Calculations on the (110) surface of CoNiAl2 (space group P4/mmm) (6.1 Å film) with LDA (remark: doubtful: it includes the strain energy of another functional's geometry) yield a surface energy γ of 2.15 J/m^2.
With PBE, we obtain for FeCoNi(100) surface (space group I4mm, No. 107) (6.2-Å-thick slab) a magnetization M of 1.75 μ_B/atom.
Calculations on ordered PbTe0.5Se0.5 (space group P4/mmm, No. 123) with PBEsol0 (remark: doubtful: it includes the strain energy of another functional's geometry) yield a ΔH_mix relative to PbSe (Fm-3m) and PbTe (Fm-3m) of 41.96 meV per atom.
Calculations on Pt3SiGe (space group Cmcm) with PBE yield a formation enthalpy of -0.55 eV/atom.
With PBEsol, we obtain for a W-for-Ti substitution (WTi) in ordered Hf0.5Ti0.5C (space group P4/mmm, No. 123) (1 out of 8) a D(E) averaged from about 0.4 eV below to about 0.4 eV above EF of 0.204 states/eV per atom.
With PBE+D3(BJ), we obtain for an I-for-Se substitution (ISe) in 2H β-GaSe (biaxial ε∥ = +2.4% on (0001), doping level 1/16) an a-axis lattice constant of 3.868 Å, an average distance from the impurity site to the 3 nearest atoms of 2.803 Å and a relative change in volume per atom of 0.140 %.
Calculations on a sheet of CrI2 (space group Cmc21) (1 layer) with PBE+D3(BJ) yield a largest on-site spin moment of 3.438 Bohr magnetons.
Calculations on the (010) surface of Cu2SnS3 (space group Cc) (5.7 Å film) with HSE06 yield a calculated direct gap Eg,dir of 1.287 eV.
Experimentally, unstrained FePt (tetragonal, P4/mmm) has a = 2.72, c = 3.72 Å (primitive tetragonal cell, X-ray powder diffraction). Calculations on L10 FePt (+1.6% biaxial strain in the (001) plane) with PBE yield an a-axis lattice constant of 2.767 Å and a unit-cell parameter c of 3.709 Å.
With PBE, we obtain for the (11-20) surface of alpha-GeTe (space group R3m) (12.7 Å film) an E_vac − E_VBM of 4.78 eV.
With r2SCAN+D3(BJ), we obtain for zinc-blende CuCl(110) surface (space group F-43m, No. 216) (7.5-Å-thick slab) an E_vac − E_VBM of 5.40 eV.
With r²SCAN, we obtain for C substituting for Ge (site 4 of 5) in SiGe7 (space group Amm2) (1 in 28) an a-axis lattice constant of 3.936 Å, a unit-cell edge length b of 9.580 Å, a unit-cell parameter c of 9.692 Å, an average distance from the impurity site to the 4 nearest atoms of 2.089 Å and a relative change in volume per atom of -3.764 %.
In experiments on undoped K2SiF6 (Fm-3m), the optical gap is 9.6 eV (powder, 7.3 K, exciton peak in synchrotron VUV luminescence excitation spectrum). Calculations on a neutral F vacancy in cubic K2SiF6 (space group Fm-3m) (36-atom cell) with LDA yield a calculated widest band gap in the vicinity of the Fermi level of 4.957 eV and a calculated HOMO-LUMO energy gap ΔEHL of 1.177 eV.
With PBE+D3, we obtain for the (11-20) face of alpha-alane (AlH3) (9.0-Å-thick slab) an electron affinity χ of 4.63 eV.
As measured, InSe (P63/mmc) has a band gap of 1.34 eV (12 K, photoluminescence). Calculations on β-InSe (space group P63/mmc, No. 194) with PBE yield a calculated band gap Eg of 0.37 eV.
With PBE, we obtain for HfTi2N3(10-10) surface (space group P-3m1, No. 164) (8.0-Å-thick slab) a surface energy γ of 2.50 J/m^2.
Calculations on an ultrathin sheet of GeSb2SeTe3 (space group R3m, No. 160) (1-layer-thick film) with optB88-vdW (remark: doubtful) yield an electron affinity χ of 5.25 eV.
As measured, YSb (Fm-3m) has a formation enthalpy of -249.3 kJ/mol (powder, high-temperature direct synthesis calorimetry). With SevenNet-0 (machine-learned potential), we obtain for rock-salt YSb a formation enthalpy of -1.18 eV/atom.
Calculations on an ultrathin sheet of WSSe (space group R3m, No. 160) (4L) with PBE+D3(BJ) yield a mean NN distance of 2.454 Å, a geometric thickness (center to center of the outermost atoms) of 21.87 Å and an average interlayer spacing of 6.202 Å.
Calculations on ZrTi5N6 (space group C2/m, No. 12) with MACE-MPA-0 (machine-learned potential) yield a formation enthalpy of -1.74 eV/atom.
In the lab, CrSiTe3 (R-3) shows a band gap of 0.4 eV (layered rhombohedral R-3, single crystal, 300 K, UV-visible absorption). Calculations on CrSiTe3 (space group R-3, No. 148) with LDA yield a calculated band gap Eg of 0.37 eV.
With PBEsol, we obtain for Fe5Co2(110) surface (space group C2/m, No. 12) (7.7-Å-thick slab) a surface energy γ of 2.96 J/m^2.
Calculations on an ultrathin sheet of Bi2Sb2Se3Te3 (space group Pm, No. 6) (1-layer-thick film) with LDA yield an electron affinity χ of 5.05 eV.
Calculations on Pd4Ni2Sn2Ge (space group Pm, No. 6) with optB88-vdW yield an average volume per atom of 16.2 Å3/atom.